AlSc3 (space group Pm-3m) by GGA-PBEsol → electronic density of states near the Fermi level (within about 0.2 eV) 1.392 states/eV per atom, average Fermi velocity 2.315 10⁵ m/s, G_VRH 45.26 GPa, polycrystalline Young's modulus (Hill) 111.1 GPa, elastic stiffness constant C11 112.8 GPa, elastic stiffness constant C12 45.63 GPa
Ni4Mo5 (space group I4/mmm), uniaxially strained by +2% along [110] by PET-OMat-S (machine-learned potential) → mean atomic volume 13.5 Å³ per atom
Mg4CdS2Se3 (space group Imm2) by GGA-PBEsol → ΔE_f -1.15 eV atom⁻¹
CoIn3 (space group P42/mnm), +0.75% uniaxial strain along [110] by r²SCAN → energy relative to the unstrained structure 0.405 meV per atom, applied uniaxial stress (σ > 0 for tension) 0.874 GPa
HfTiGe2O8 (space group C2/m) by r²SCAN → Θ_D (elastic) 669.1 K
ordered In0.8Ga0.2Sb (space group R-3m), 3 GPa by r²SCAN → length of lattice vector a 4.202 angstrom, cell parameter along the c axis 51.06 angstrom, density 7.258 g cm⁻³, average nearest-neighbor distance 2.942 angstrom, smallest first-neighbour distance of antimony 2.852 angstrom, longest Sb–X distance (X = first-shell neighbor) 3.015 angstrom
ordered NiGe0.5Si0.5 (space group P4/nmm), under biaxial strain of +1.5% in the (001) plane by TASK (remark: doubtful) → electronic density of states near the Fermi level (within about 0.2 eV) 0.278 states/eV per atom
Mo2TaN3 (space group R32) by PET-MAD-S 1.6 (machine-learned potential) → elastic stiffness constant C44 103.7 GPa, Poisson's ratio from the Hill-averaged bulk and shear moduli 0.286, longitudinal wave velocity of the polycrystalline aggregate 5.952 km/s, transverse acoustic velocity v_T in polycrystalline form 3.257 km/s, Θ_D (elastic) 496.3 K
AlInBAs3 (space group P3m1), 50% unlike-species pairs, P3m1 ordering by LAK (remark: doubtful: it includes the strain energy of another functional's geometry) → relative energy vs. the P3m1 ordering with 33% heteroatomic pairs -33.90 meV per atom
Mg2V2O7 (space group P-1) by r2SCAN+rVV10 → calculated bandgap energy 3.08 eV
Ag2GeSTe2 (space group Cmc21), +1.6% uniaxial strain along [100] by PET-OMAD-S+D3(BJ) (machine-learned potential) → energy relative to the unstrained structure 0.417 meV per atom, applied uniaxial stress (σ > 0 for tension) 0.222 GPa
FeHfSb (space group P6_3mc) by SevenNet-0 (machine-learned potential) → mean atomic volume 18.2 Å³ per atom
Hf6P2As (space group P-62m) by GGA-PBEsol → electronic density of states near the Fermi level (within about 0.2 eV) 0.680 states/eV per atom
Ti3PbO7 (space group P2_1/m), uniaxially strained by -2% along [100] by r²SCAN → mean atomic volume 12.1 Å³ per atom
blue gold (In2Au), under biaxial strain of +1.5% in the (110) plane by GGA-PBEsol → electronic density of states near the Fermi level (within about 0.2 eV) 0.348 states/eV per atom, average Fermi velocity 11.40 10⁵ m/s, energy relative to the unstrained structure 2.576 meV per atom, average of the two in-plane principal stresses (tension taken as positive) 1.429 GPa
Cu5Ag2 (space group I4/mmm), relaxed from I4/mmm by r2SCAN+D4 → ΔE_f 0.06 eV atom⁻¹
digallium pentatelluride (space group I4/m), uniaxially strained by +3% along [100] by evGW0@r2SCAN → calculated bandgap energy 1.87 eV; vs measured: Ga2Te5 (I4/m): smallest direct gap = 1.36 eV (film, optical absorption corrected for scattering)
In3NiCo2 (space group I4/mmm), 67% unlike-species pairs, I4/mmm ordering by GGA-PBEsol → net spin moment 0.22 μ_B/atom
AuMo2Se4 (space group Fd-3m), in the Cr2AuSe4 lattice by PET-OMat-S (machine-learned potential) → longitudinal wave velocity of the polycrystalline aggregate 3.448 km/s, transverse acoustic velocity v_T in polycrystalline form 1.215 km/s, Θ_D (elastic) 147.6 K
Pb2Mn2STe3 (space group C2/m) by GGA-PBEsol (remark: not the ground state) → mean atomic volume 25.8 Å³ per atom
ZrSeHBr (space group R3m) by rev-vdW-DF2 → wavenumber of the lowest-lying optical phonon at the Brillouin zone centre (negative if imaginary) 121.1 1/cm
SnAlCo4Mn2 (space group R-3m) by HSE06 (remark: doubtful) → mean atomic volume 14.2 Å³ per atom
AuCs2Sb (space group Cmcm) by r2SCAN+D3(BJ) → ΔE_f -0.62 eV atom⁻¹
PdHF6 (space group C2/m), under biaxial strain of +0.75% in the (001) plane by r2SCAN+D3(BJ) (remark: doubtful: the average over energy may be far from the value at the Fermi level itself, and can even change the other way) → electronic density of states near the Fermi level (within about 0.2 eV) 0.663 states/eV per atom